DFT results

At the PET-OMat-S (machine-learned potential) level, Mg2GeO4 in Fddd (remark: without LO-TO splitting) shows a top zone-centre optical mode of 748 cm^-1. Measurements on Mg2GeO4 (Fd-3m) find a highest zone-centre phonon of 777 cm⁻¹ (powder, Raman).